DFT results

Compound	Symmetry	System	Method	Remark	Result	expt.
InSe	-	nanosheet, ΔL/L0 = +2.4% along the in-plane direction orthogonal to a shortest lattice vector, other dimensions clamped	PBE0@PBE	-	ionization potential (IP) 6.70 eV	-
SeSnTe3W	P3m1, No. 156	under an applied pressure of 1 GPa	LDA	-	volume 25.5 A^3/atom	-
Ge3C	P3m1	-	GFN1-xTB (tight binding)	-	min. optical phonon freq. at Γ (imag. as negative) 58.28 cm-1	-
Cs4F5Tl	C2/m, No. 12	-	GGA-PBEsol	-	polycrystalline shear wave velocity 1.502 km s⁻¹; θD^el 173.4 K	-
Ruddlesden-Popper O4SnSr2	I4/mmm, No. 139	+1.6% equibiaxial strain in (110), other strain components zero	r²SCAN	-	direction-averaged in-plane stress σip (positive for tension) 4.492 GPa	-
Al4AsP2Sb	Pmm2, No. 25	under an applied pressure of 1.5 GPa	GGA-PBE	doubtful	ε∞ (isotropic average) 9.535; n_avg (long-wavelength limit, mean over directions) 3.088	-
Ge7Sn	P3m1	+1.5% biaxial strain in the (0001) plane	HSE03	doubtful: the step to a band edge, which was taken from another method's bands, may not hold here	computed band gap Eg 0.00 eV	Ge7Sn (alloy, Fd-3m): band gap 0.44 eV (film, 295 K, micro-photoluminescence peak of the direct band-edge emission)
LaCrGe3	P63/mmc	spins alternating (0001) planes	GGA-PBE	-	near-Fermi-level density of states (DOS, window half-width ≈ 0.4 eV) 0.542 states/eV per atom; maximum atom-resolved spin moment 1.837 μB; energy difference ΔE relative to the ferromagnetically initialised solution 88.45 meV per Cr atom	LaCrGe3 (hexagonal perovskite, P63/mmc): ordered moment 1.4 μB (for Cr, 5 K, neutron powder diffraction)